crystal; symmetry; method; result; lab value
Ti2GaN; P63/mmc; PBEsol; "electron-phonon resistivity at room temperature along the direction of highest conductivity 20.16 μΩ-cm; ratio of the resistivity along the least conductive direction to that along the most conductive 1.06; phonon-limited electrical resistivity at 77 K from the Ziman formula 1.90 μΩ-cm; phonon-limited (1/ρ)(dρ/dT) at room temperature 0.43 % per K; electron mean free time in the Drude model at room temperature 18.1 fs; PBEsol plasma energy 3.63 eV"; -
AsSBr; Ama2; r2SCAN+D4; net spin moment 0.00 μB/atom; -
Nd2UO6; Immm; r2SCAN; static relative permittivity 23.7; -
ScHO; I4_1md; r2SCAN; ΔE_f -2.24 eV atom⁻¹; -
GaTeCl; Pnnm; r2SCAN; high-frequency relative permittivity 5.59; -
RuSb; P6/mmm; r2SCAN; volume per atom 19.4 A^3/atom; RuSb (Pnma): volume = 18.15 Å³/atom (diffraction)
LiRa2(BO3)F2; P-42_1m; r2SCAN; volume per atom 15.1 A^3/atom; -
Cs3Sn2Br9; P3m1; r2SCAN+rVV10 with independent particles and HSE06's gap, at long wavelengths; "static birefringence Δn (IPA) 0.081; independent-particle refractive index in the long-wavelength limit 2.28"; -